Calculated properties

At the PET-OMAD-S (machine-learned potential) level, MgZn3S2Se2 [P3m1] shows a volume of 21.6 Å³/atom.

At the PET-OMAD-S (machine-learned potential) level, ZrSnTe₄ [I-4, tetragonal] shows a volume of 35.6 Å³/atom.

At the WC level, wurtzite BeO [P6₃mc, hexagonal] (-1.5% uniaxial strain along [0001]) shows a volume of 6.9 Å³/atom. In experiments on unstrained BeO (P63mc), the volume is 6.90 Å³/atom (diffraction).

At the r2SCAN meta-GGA level, Rb2SrOsO6 [Fm-3m] shows a volume of 16.1 Å³/atom.

According to GFN1-xTB (tight binding), TiWS₃Se [P3m1, trigonal] (remark: doubtful: it relaxed to a cell whose proportions differ from the given one's by over 8%) has a volume of 17.3 Å³/atom.

At the HSE06 hybrid DFT level, Li2Sn2BrCl5 [P1] shows a volume of 27.2 Å³/atom.

According to GFN1-xTB (tight binding), Ag₈Al [I4/mmm, tetragonal] (-3% biaxial strain in the (110) plane) has a volume of 18.3 Å³/atom.

According to HSE06 hybrid DFT, AgCu4 [I4/m] has a volume of 13.2 Å³/atom.

At the r2SCAN meta-GGA level, Al3NAs2 [I-4m2] shows a volume of 17.7 Å³/atom.

At the HSE06 hybrid DFT level, Hf₂Ti₂AsSb [I4mm, tetragonal] shows a volume of 18.6 Å³/atom.

At the r2SCAN meta-GGA level, NbRu2Ti [Fm-3m] shows a volume of 15.1 Å³/atom.

According to HSE06 hybrid DFT, TaPd₃ [Pmmn, orthorhombic] has a volume of 15.1 Å³/atom. Experimentally, TaPd3 (I4/mmm) has a volume of 15.01 Å³/atom (diffraction).

According to r2SCAN+rVV10, FeAl [Imma, orthorhombic] has a volume of 12.6 Å³/atom. In the lab, FeAl (Pm-3m) shows a volume of 12.32 Å³/atom (diffraction).

At the BEEF-vdW level, TaGeSi [I4mm, tetragonal] shows a volume of 15.6 Å³/atom.

According to BEEF-vdW, Sc₂GaAl₃ [R-3m, rhombohedral] has a volume of 17.9 Å³/atom.

At the DFT (PBEsol) level, Mg₃Hf₂TiIr₃Ga₃ [Imm2, orthorhombic] shows a volume of 15.6 Å³/atom.

At the PBEsol+D3(BJ) level, CdMg₃S₄ [Pmm2, orthorhombic] shows a volume of 22.4 Å³/atom.

At the r2SCAN+SOC level, BaGa₄Al₃ [P4/mmm, tetragonal] shows a volume of 21.6 Å³/atom.

According to MACE-MPA-0+D3(BJ) (machine-learned potential), 3R-GaSe (+2.4% uniaxial strain along [1-100]) has a volume of 24.9 Å³/atom. Experimentally, unstrained GaSe (P63/mmc) has a volume of 24.13 Å³/atom (diffraction).

According to PET-OMAD-S (machine-learned potential), HgScAu₂Si₂ [P-6m2, hexagonal] has a volume of 17.8 Å³/atom.

According to rVV10, TaNb₃Se₂ [P4mm, tetragonal] (+1.5% biaxial strain in the (001) plane) has a volume of 20.1 Å³/atom.

At the r2SCAN meta-GGA level, Rh₂B₃ [P6₃/mmc, hexagonal] shows a volume of 9.7 Å³/atom.

According to MACE-MPA-0 (machine-learned potential), CsErTe₂ [R-3m, rhombohedral] (remark: not the ground state) has a volume of 39.7 Å³/atom.

According to PET-OMat-S+D3(BJ) (machine-learned potential), TiVBr₆ [P-31m, trigonal] has a volume of 27.3 Å³/atom.